Calculated properties

[r2SCAN meta-GGA] Rb4AgNp3O12 (rubidium silver neptunium oxide) (Im-3m): average volume per atom = 16.3 Å³/atom
[r2SCAN meta-GGA] Cs2PrNpO6 (Fm-3m): average volume per atom = 17.8 Å³/atom
[r2SCAN meta-GGA] Ni6SnSe2 (nickel tin selenide) (I4mm): average volume per atom = 13.9 Å³/atom
[r2SCAN+rVV10] La5RuTe2 (lanthanum ruthenium telluride) (Pbam): average volume per atom = 30.6 Å³/atom
[r2SCAN meta-GGA] Rh-Au-Be compound Rh2AuBe3 (P4/mmm): average volume per atom = 11.2 Å³/atom
[r2SCAN meta-GGA] Sr-Al-Sn compound SrAl2Sn2 (I4/mmm): average volume per atom = 26.9 Å³/atom
[r2SCAN meta-GGA] CaLa2O4 (Fd-3m): average volume per atom = 18.6 Å³/atom
[r2SCAN meta-GGA] silver hexaselenohypodiphosphate (P212121): average volume per atom = 23.1 Å³/atom [measured: volume = 22.54 Å³/atom (diffraction)]